DFT results

Calculations on Na<sub>2</sub>LiCu<sub>3</sub>Ge<sub>6</sub> (space group R32) with r2SCAN yield an electronic density of states near the Fermi level (within about 0.4 eV) of 0.241 states/eV per atom.
With HSEsol, we obtain for Se (space group C2/c) (at 4 GPa) a calculated direct gap E<sub>g</sub>,dir of 0.971 eV. Experimentally, Se (P3221) at ambient pressure has a smallest direct gap of 1.95 eV (at an unstated temperature).
With r2SCAN+D3(BJ), we obtain for CdSnO<sub>2</sub> (space group Pmm2) (at 8 GPa) a longest O–neighbour distance in the first coordination sphere of 2.238 Å and a volumetric change of -11.30 %.
Calculations on Pd<sub>2</sub>Si<sub>5</sub>GeP<sub>4</sub> (space group P1) (-4.5% uniaxial strain along [010]) with CHGNet 0.3.0 (machine-learned potential) yield an average volume per atom of 17.7 A^3/atom.
With PBEsol, we obtain for Au2Ga (space group Fm-3m) an electronic density of states near the Fermi level (within about 0.2 eV) of 0.351 states/eV per atom, an average Fermi velocity of 12.63 10⁵ m/s, a polycrystalline shear modulus in the Voigt-Reuss-Hill approximation of 9.80 GPa, an E<sub>VRH</sub> of 28.63 GPa, an elastic constant C<sub>11</sub> of 126.3 GPa and an elastic constant C<sub>12</sub> of 118.7 GPa.
Calculations on In<sub>2</sub>AlP<sub>2</sub>As (space group Cm) with HSE06 yield a CBM effective mass of 0.11 m_0.
Calculations on GeBi<sub>2</sub>Te<sub>4</sub> (space group R-3m) (+2% biaxial strain in the (10-10) plane, other dimensions held) with rVV10 yield a directionally averaged hole effective mass (harmonic mean) of 0.174 m_0, an E<sub>strain</sub> of 6.327 meV/atom and an average in-plane stress (σ<sub>xx</sub> + σ<sub>yy</sub>)/2 (tensile > 0) of 1.381 GPa.
Calculations on C<sub>18</sub>H<sub>24</sub>N<sub>2</sub>O<sub>4</sub> (space group P-1) (at 2 GPa) with HSE06+D3 (remark: doubtful) yield a CBM effective mass of 1.03 m_0.
With M08-SO, we obtain for C<sub>14</sub>H<sub>24</sub>N<sub>2</sub>NiO<sub>15</sub>P<sub>4</sub> (space group C2/c) a net magnetization of 0.03 Bohr magnetons per atom.
With r2SCAN, we obtain for MnPt2Al (space group Cmmm) (+3% biaxial strain in the (010) plane) (remark: not the ground state) an average in-plane stress (σ<sub>xx</sub> + σ<sub>yy</sub>)/2 (tensile > 0) of 3.492 GPa.
With PBEsol, we obtain for Au<sub>2</sub>NbSe (space group R-3m) a lowest optical-branch frequency at the BZ center (negative for an imaginary mode) of 49.48 cm⁻¹.
With rVV10, we obtain for C<sub>7</sub>H<sub>5</sub>Br<sub>2</sub>NO<sub>2</sub> (space group P-1) (-3% uniaxial strain along [001]) (remark: doubtful) a CBM effective mass of 5.39 m_0.